DFT results

W$_{4}$SSe$_{7}$ (P3m1), under uniaxial strain of -1% in the [11$\bar{2}$0] direction by GFN1-xTB (tight binding) -> cell volume per atom 18.4 A^3/atom
PbS$_{2}$ (P4$_{2}$/nmc) by B3LYP -> calculated energy band gap 0.00 eV
CsSnClI$_{2}$ (Pmmm), under uniaxial strain of -1.5% in the [010] direction by GW (G0W0@PBE) -> calculated energy band gap 2.58 eV
MnPS$_{3}$ (C2/m) by DFT (LDA) (remark: not the ground state) -> maximum spin magnetic moment on a single atom 4.316 Bohr magnetons [experiment: ordered moment 4.43 μB (monoclinic layered, antiferromagnetic, for Mn, neutron powder diffraction)]
Fe2Co6NiSi3 (I4/mmm), +1% uniaxial strain along [100] by DFT (PBEsol) -> magnetic moment per atom 0.99 μB/atom
AlNbAs$_{2}$Br$_{2}$, isolated sheet, isotropic in-plane strain of +1.6% by DFT (PBEsol) (remark: doubtful) -> electron affinity χ 5.05 eV
BaCl$_{2}$ (P$\bar{3}$m1) by r2SCAN+D3(BJ) -> calculated smallest valence-to-conduction band gap at the same k-point 5.526 eV
VPtTe$_{4}$ (P2/m) by DFT (LDA) -> magnetic moment per atom 0.25 μB/atom
MnAu$_{2}$ (I4/mmm), at 10 GPa by CHGNet 0.3.0 (machine-learned potential) -> lowest zone-center optical phonon frequency (negative if imaginary) 95.30 cm⁻¹
MgTe (Fm$\bar{3}$m) by PET-OMAD-S+D3(BJ) (machine-learned potential) -> cell volume per atom 24.5 A^3/atom [experiment: MgTe (P63mc): volume 32.42 Å³/atom (diffraction)]
InBAsSb (Pm) by PET-MAD-S 1.6 (machine-learned potential) -> Debye characteristic temperature from elastic data 272.1 K
MoSSe, isolated sheet by DFT (PBE) (remark: doubtful) -> electron affinity χ 4.44 eV
Zr$_{5}$C$_{2}$N$_{3}$ (R$\bar{3}$m) by PET-MAD-S 1.6 (machine-learned potential) -> G$_{VRH}$ 152.8 GPa, Hill-averaged Young's modulus 371.0 GPa, elastic stiffness constant C$_{11}$ 413.9 GPa, elastic stiffness constant C$_{12}$ 109.4 GPa, elastic stiffness constant C$_{13}$ 128.3 GPa, elastic stiffness constant C$_{33}$ 385.6 GPa
Ga$_{3}$AlAs$_{4}$ (Amm2), at 6 GPa by DFT (PBE) -> orientationally averaged effective hole mass (harmonic average) 0.139 m0
SiGe (I2$_{1}$2$_{1}$2$_{1}$) by DFT (r2SCAN) -> calculated energy band gap 0.64 eV [experiment: Si0.5Ge0.5 (alloy, amorphous): optical gap 1.45 eV (film, hydrogenated a-Si,Ge:H, about 50 at.% Ge, glow discharge, Tauc plot)]
alpha-CaAlF$_{5}$, sheared by +3% between the [001] and [010] axes by PBE+D3(BJ) (remark: doubtful) -> orientationally averaged effective hole mass (harmonic average) 5.234 m0
1T-VTe$_{2}$ (P$\bar{3}$m1) by DFT (PBEsol) -> density 7.165 g cm⁻³, ⟨d$_{NN}$⟩ 2.666 Å, unit cell dimension a 3.558 Å, unit-cell parameter c 6.471 Å, mean distance between the vanadium site and the 6 closest atoms 2.666 Å [experiment: a = 3.689, c = 6.405 Å (CdI2 type)]
GeSiO4 (P21/c), +1.5% uniaxial strain along [001], other dimensions held by rigid-ion Morse (force field) -> E$_{strain}$ 2.829 meV atom⁻¹, uniaxial stress σ (positive in tension) 6.735 GPa
Sc$_{4}$InN$_{5}$ (R$\bar{3}$m), +1% (0001) biaxial strain by MACE-MPA-0 (machine-learned potential) -> cell volume per atom 12.0 A^3/atom
TiV$_{3}$O$_{8}$ (P2/m), at 10 GPa by vdW-DF-C09 -> magnetic moment per atom 0.25 μB/atom
SrPb$_{3}$ (Pm$\bar{3}$m) by DFT (r2SCAN) -> cell volume per atom 31.4 A^3/atom [experiment: SrPb3 (P4/mmm): volume 30.84 Å³/atom (diffraction)]
CsTlAs2F12 (P-1), -1.2% biaxial strain in the (001) plane by DFT (PBEsol) -> electron effective mass 1.13 m0
Pb$_{2}$BiTaO$_{6}$ (Amm2), +2.4% (001) biaxial strain by HSE06@PBE -> calculated energy band gap 2.80 eV
Ge$_{3}$Si (P3m1), +2.4% (0001) biaxial strain by rev-vdW-DF2 (remark: doubtful) -> E$_{strain}$ 12.17 meV atom⁻¹